Calculated properties

tetragonal CsPb$_{2}$Br$_{5}$ (I4/mcm, tetragonal) by PBE -> volume 37.2 Å³/atom
β-K$_{3}$AlF$_{6}$ by r²SCANh -> calculated least direct gap 8.66 eV
NaSi$_{3}$BO$_{8}$ (P-1, triclinic) by MS2 -> isotropic shear modulus 50.1 GPa, isotropic Young's modulus 123 GPa, isotropic Poisson's ratio 0.227, elastic constant C11 226 GPa, elastic constant C12 12.2 GPa, elastic constant C13 51.0 GPa
Rb$_{2}$CuCl$_{4}$ (Cmce, orthorhombic) by optB88-vdW -> spin moment of Cu 0.51 μB
NaCl-type YbP by optB88-vdW -> elastic constant C33 174 GPa, elastic constant C44 25.3 GPa, elastic constant C66 25.3 GPa; vs observed: C44 62 GPa (NaCl structure, single crystal, Brillouin scattering)
lawsonite (CaAl$_{2}$Si$_{2}$O$_{7}$(OH)$_{2}$·H$_{2}$O) (Cmcm, orthorhombic) by r2SCAN -> cohesive energy 5.53 eV per atom
GaV4S8 (F-43m) by r²SCAN+D3 -> volume 17.2 Å³/atom; vs observed: volume 17.34 Å³/atom (diffraction)
Cs2CrO4 (Pnma) by LDA -> calculated least direct gap 3.20 eV
beta-FeB by r²SCAN+D3 -> bulk modulus 243 GPa; vs observed: bulk modulus 248 GPa (powder, X-ray diffraction in a diamond anvil cell to 24 GPa)
mullite-type Bi$_{2}$Ga$_{4}$O$_{9}$ by optB88-vdW -> energy of formation -1.81 eV/atom
Cd12Ge17B8O58 (P-4) by vdW-DF3-opt2 -> lattice constant a 15.015 Å, lattice constant c 4.727 Å; vs observed: a = 14.928, c = 4.697 Å (293 K, diffraction)
A15 V$_{3}$Si by HSE06 -> bulk modulus 212 GPa; vs observed: bulk modulus 171 GPa (300 K)
full-Heusler Ru$_{2}$VGe by PBE+D3 -> energy of formation -0.39 eV/atom
KSi$_{2}$P$_{3}$ (C2/c, monoclinic) by BLYP -> calculated band gap 1.16 eV
spinel LiTi$_{2}$O$_{4}$ by PBEsol (remark: the same as without the splitting, since it is a metal in PBEsol) -> highest phonon at Γ with LO-TO splitting 628 cm⁻¹
cubic spinel ZnGa$_{2}$O$_{4}$ by r²SCAN+D4 -> lattice constant a 8.304 Å; vs observed: a = 8.335 Å (cubic spinel, powder, x-ray diffraction)